Crystal, Symmetry, System, Method, Remark, Result, expt.
Na2Ta2Se3S, P3m1, +1% equibiaxial strain in (0001), DFT-HSE06, -, calculated lowest direct band-gap energy E_dir 1.386 eV; directional harmonic mean hole mass ⟨1/m_h*⟩⁻¹ 0.598 m₀; energy difference ΔE with respect to the unstrained lattice 2.064 meV atom⁻¹; mean in-plane stress (negative in compression) 1.824 GPa, -
BaTl2Se2O8, R-3m, -, DFT-PBEsol, -, calculated lowest direct band-gap energy E_dir 3.730 eV, -
Ba2Sc2O5, P2_1/c, -, DFT (LDA), -, calculated lowest direct band-gap energy E_dir 3.257 eV, -
HgI, I4/mmm, -3% biaxial strain in the (001) plane, GW (G₀W₀@r2SCAN), -, calculated lowest direct band-gap energy E_dir 2.982 eV, -
Te2Se, P6_3mc, P63mc symmetry prior to optimization, B3LYP, -, calculated lowest direct band-gap energy E_dir 1.271 eV, -
NaCuZrS3, Cmcm, -, DFT-PBEsol, -, calculated lowest direct band-gap energy E_dir 0.514 eV, "band gap 1.4 eV (powder, diffuse reflectance)"
Sn2H7N3O2, P-1, -, optB86b-vdW, -, calculated lowest direct band-gap energy E_dir 2.792 eV, -
C26H12F6P2S4, P-1, -, HSE06+D3(BJ), -, calculated lowest direct band-gap energy E_dir 1.705 eV, -
CH3N3O2Se, P-1, on the lattice of CH3N3O2S, DSH, -, calculated lowest direct band-gap energy E_dir 7.158 eV, -
Nb3TeI7, P3m1, -, GLLB-SC, -, calculated lowest direct band-gap energy E_dir 0.968 eV, -
GeBi2Se4, -, 2D slab, DFT-HSE06, -, calculated lowest direct band-gap energy E_dir 0.773 eV, -
Pb2Cd6S7Se, P3m1, -, r2SCAN0, -, calculated lowest direct band-gap energy E_dir 2.770 eV; median photon energy of the optical transitions 6.962 eV, -
InAl4PAs4, R3m, -, DFT-HSE06, -, calculated lowest direct band-gap energy E_dir 1.887 eV, -
MgSiO3 post-perovskite, Cmcm, -, DFT-HSE06, -, calculated lowest direct band-gap energy E_dir 7.038 eV, "MgSiO3 (enstatite, Pbca): band gap 8.8 eV (300 K, normal-incidence specular reflectance)"
hexagonal CrSi2, -, +0.75% equibiaxial strain in (0001), LC-ωPBE, -, calculated lowest direct band-gap energy E_dir 6.132 eV, unstrained CrSi2 (P6222): smallest direct gap 0.67 eV (optical absorption)
Zn3HgSSe3, Pm, -, M06-HF, -, calculated lowest direct band-gap energy E_dir 6.694 eV; median photon energy of the optical transitions 11.82 eV, -
Pb2MgSn2Se5, R-3m, -, DFT-r2SCAN, -, calculated lowest direct band-gap energy E_dir 0.345 eV, -
NaAlSe2, I-42d, -, optB86b-vdW, -, calculated lowest direct band-gap energy E_dir 2.681 eV, -
Ca4Bi2O, I4/mmm, +3% biaxial strain in the (100) plane, AM05, -, calculated lowest direct band-gap energy E_dir 0.842 eV, -
CO2, Pnma, -, HSE06+D3, -, calculated lowest direct band-gap energy E_dir 8.437 eV, -
ScGaB2O6, R-3, in the unit cell of LuScB2O6, DFT-r2SCAN, -, calculated lowest direct band-gap energy E_dir 4.336 eV, -
CaTeF6, C2/m, -, HSE12, -, calculated lowest direct band-gap energy E_dir 6.132 eV, -
alpha-GeSe, Pnma, +3% equibiaxial strain in (001), PBEsol0, -, calculated lowest direct band-gap energy E_dir 2.143 eV, "unstrained GeSe (Pnma): smallest direct gap 1.15 eV (single crystal, room-temperature absorption)"
Li4UO5, I4/m, +0.75% equibiaxial strain in (001), r2SCAN+rVV10+SOC, -, calculated lowest direct band-gap energy E_dir 2.017 eV, -
ordered Sn0.5Si2.5N4, Pm, +4.5% [010]/[001] shear strain, DD-RSH-CAM, "doubtful: differences from other cells or methods may come from unequal k-meshes, smearings or other settings", calculated lowest direct band-gap energy E_dir 5.654 eV, -
LiScHf2O6, R3, -, GW (G₀W₀@PBEsol), -, calculated lowest direct band-gap energy E_dir 6.901 eV, -
AlS, P-3m1, -, HSE06+D3, -, calculated lowest direct band-gap energy E_dir 3.192 eV; VRH shear modulus G 15.48 GPa; Hill-averaged Young's modulus 39.22 GPa; elastic stiffness constant C11 111.8 GPa; elastic stiffness constant C12 30.22 GPa; elastic stiffness constant C13 6.14 GPa, -
C7F5N, Pc, -, MVS, -, calculated lowest direct band-gap energy E_dir 4.209 eV, -
brookite TiO2, -, +5.4% [001]/[100] shear strain, DFT-HSE06, -, calculated lowest direct band-gap energy E_dir 3.801 eV, "unstrained TiO2 (brookite, Pbca): band gap 3.2 eV"
chalcopyrite CuGaS2, -, under uniaxial strain of -0.75% in the [100] direction, PBEsol+D3(BJ), -, calculated lowest direct band-gap energy E_dir 0.808 eV, "unstrained CuGaS2 (chalcopyrite, I-42d): band gap 2.43 eV (300 K)"
wurtzite ZnO, -, +0.75% [11-20]/[1-100] shear strain, DFT-PBEsol, -, calculated lowest direct band-gap energy E_dir 0.713 eV, unstrained ZnO (P63mc): band gap 3.2 eV (bulk)
PbNb2O6, Pmma, -, M08-SO, -, calculated lowest direct band-gap energy E_dir 6.715 eV, -